Computed values

| Crystal | Space group | System | Theory | Remark | Result | observed |
|---|---|---|---|---|---|---|
| Pd7SnP2Te2 | I4/mmm | - | PBEsol | - | DOS within ~0.4 eV of E$_{F}$ 0.380 states/eV per atom; Hill-averaged shear modulus G$_{H}$ 44.13 GPa; Young's modulus (Voigt–Reuss–Hill average) 118.8 GPa; c$_{11}$ 183.5 GPa; c$_{12}$ 126.5 GPa; c$_{13}$ 84.99 GPa | - |
| D019 Mn$_{3}$Ga | No. 194 | Zr incorporated on the Mn sublattice (ZrMn), substitution level 1/18 | PBEsol | not the ground state | ΔE$_{sub}$ 0.0 eV | - |
| SrOs$_{2}$O$_{6}$(10$\bar{1}$1) surface | No. 162 | 13.6-Å-thick slab | r2SCAN | - | surface energy σ 0.7 J/m² | - |
| sodium copper trifluoride(001) surface | No. 62 | 5.4-Å-thick slab | SOGGA | - | calculated band-gap energy 0.0 eV | - |
| Pt$_{5}$Ni$_{4}$Cu | No. 123 | - | MACE-MPA-0 (machine-learned potential) | - | lowest zone-center optical phonon frequency (negative if imaginary) 43.43 cm⁻¹ | - |
| C15 NbCo2 | Fd-3m | Hf substituting for Nb, 1 in 8 | optB86b-vdW | - | DOS within ~0.4 eV of E$_{F}$ 1.592 states/eV per atom; spin polarization near the Fermi level -7.72 %; net magnetic moment of the simulation cell (spin only) 4.848 μ_B; maximum atom-resolved spin moment 0.346 μ_B | - |
| Ta$_{8}$Nb$_{2}$C$_{7}$S | No. 8 | two dopants in close proximity | optB88-vdW | doubtful: it includes the strain energy of another functional's geometry | pairwise interaction energy ΔE$_{int}$ (positive = repulsive) -0.551 eV | - |
| BaSrBiAt(11$\bar{2}$0) surface | No. 160 | 5.0-Å-thick slab | sX-LDA | doubtful: it includes the strain energy of another functional's geometry | surface energy σ 0.5 J/m² | - |
| copper zinc tin sulfide | No. 121 | - | PBEsol | - | Hill-averaged shear modulus G$_{H}$ 30.25 GPa; Young's modulus (Voigt–Reuss–Hill average) 80.54 GPa; c$_{11}$ 103.2 GPa; c$_{12}$ 68.57 GPa; c$_{13}$ 66.81 GPa; c$_{33}$ 104.9 GPa | - |
| Ni$_{4}$Au$_{2}$Si$_{7}$(001) surface | No. 12 | 7.5-Å-thick slab | HSE06 | - | calculated band-gap energy 0.0 eV | - |
| ScWCr4 | F-43m | neutral Cr vacancy, 24-atom cell, from the pure elements | HSE06 | doubtful: it includes the strain energy of another functional's geometry | formation energy E$_{f}$ 2.7 eV | - |
| Ge2STe | Cc | neutral S vacancy, 32-atom cell | PBEsol | - | mean radial shift ⟨Δr⟩ of the defect's first neighbours (negative if inward) -0.796 Å; max. displacement of host atoms 3.008 Å | - |
| silver aluminum disulfide | No. 156 | Li incorporated on the Ag sublattice (LiAg), substitution level 1/9 | HSE06 | - | calculated largest gap near E$_{F}$ 2.966 eV; calculated ε(lowest unoccupied) − ε(highest occupied) 2.966 eV | undoped AgAlS2 (I-42d): band gap 3.13 eV (single crystal, room-temperature gap) |
| CuSnBiTe$_{3}$ | No. 11 | - | PBEsol | - | DOS within ~0.4 eV of E$_{F}$ 0.261 states/eV per atom; Hill-averaged shear modulus G$_{H}$ 14.37 GPa; Young's modulus (Voigt–Reuss–Hill average) 37.15 GPa; Poisson's ratio (Hill) 0.292; longitudinal sound velocity v$_{l}$ (polycrystalline) 2.595 km s⁻¹; speed of sound (shear waves, polycrystal) 1.405 km s⁻¹ | - |
| Ti$_{3}$AlCN | No. 164 | neutral antisite Ti on the Al sublattice (TiAl), 48-atom simulation cell | r2SCAN | - | DOS within ~0.4 eV of E$_{F}$ 0.444 states/eV per atom | - |
| CaMgCu(010) surface | No. 14 | 8.5-Å-thick slab | LDA | - | DOS within ~0.2 eV of E$_{F}$ 0.604 states/eV per atom | - |
| NiAu3As8 | R-3 | - | rev-vdW-DF2 | - | DOS within ~0.4 eV of E$_{F}$ 0.417 states/eV per atom | - |
| WTiSn2S8 | C2/m | neutral Sn vacancy, 24-atom cell, from the pure elements | HSE06 | doubtful: it includes the strain energy of another functional's geometry | formation energy E$_{f}$ 3.0 eV | - |
| PtPdCu$_{2}$(110) surface | No. 225 | 6.3-Å-thick slab | r2SCAN | - | work function φ 5.2 eV | - |
| CrIrAl$_{2}$(110) surface | No. 225 | 6.4-Å-thick slab | r2SCAN | - | surface energy σ 1.8 J/m² | - |
| TaYSe₄ | C2/c | - | MACE-MPA-0 (machine-learned potential) | - | average volume per atom 25 Å³/atom | - |
| Ti$_{6}$NiAg$_{3}$Al$_{2}$ | No. 107 | - | HSE06 | doubtful: it includes the strain energy of another functional's geometry | E$_{f}$ -0.1 eV/atom | - |
| zinc silicate-V | - | Cu incorporated on the Zn sublattice (CuZn) (site 2 of 3), substitution level 1/8 | PBEsol | doubtful | calculated largest gap near E$_{F}$ 1.296 eV | undoped Zn2SiO4 (willemite, R-3): band gap 5.4 eV |
| TiWB2 | Pmc21 | - | rev-vdW-DF2 | doubtful: it includes the strain energy of another functional's geometry | E$_{f}$ -0.8 eV/atom | - |
| MgHg$_{2}$Zn$_{3}$Te$_{6}$ | No. 156 | - | r2SCAN | - | lattice constant a 4.458 Å; length of lattice vector c 22.10 Å | - |
| WMoSeTe$_{3}$ | No. 31 | 2D sheet, 1 monolayer | MVS | - | electron band mass 0.46 m₀ | - |
| manganese aluminum | No. 221 | As incorporated on the Al sublattice (AsAl), substitution level 1/16 | r2SCAN+rVV10 | doubtful | net magnetic moment of the simulation cell (spin only) 51.33 μ_B | - |
| SrCu$_{2}$O$_{3}$ | No. 65 | C incorporated on the O sublattice (CO) (6-fold site), doped with 5.56% carbon | HSE06 | - | DOS within ~0.4 eV of E$_{F}$ 0.220 states/eV per atom | - |
| TiTa$_{2}$(110) surface | No. 139 | 9.3-Å-thick slab | PBEsol | - | work function φ 4.8 eV | - |
| Li2PtF6 | P42/mnm | (100) surface, 9.3 Å film | PET-MAD-S 1.6 (machine-learned potential) | - | surface energy σ 1.3 J/m² | - |
| bismuth oxytelluride | No. 139 | S incorporated on the Te sublattice (STe), substitution level 1/5 | PET-OMAD-S (machine-learned potential) | - | ΔE$_{sub}$ -0.1 eV | - |
| MgHf$_{3}$Pd$_{4}$ | No. 123 | neutral Mg vacancy defect (VMg), pure-element reservoirs, 32-atom supercell | PET-OMat-S (machine-learned potential) | - | formation energy E$_{f}$ 1.7 eV | - |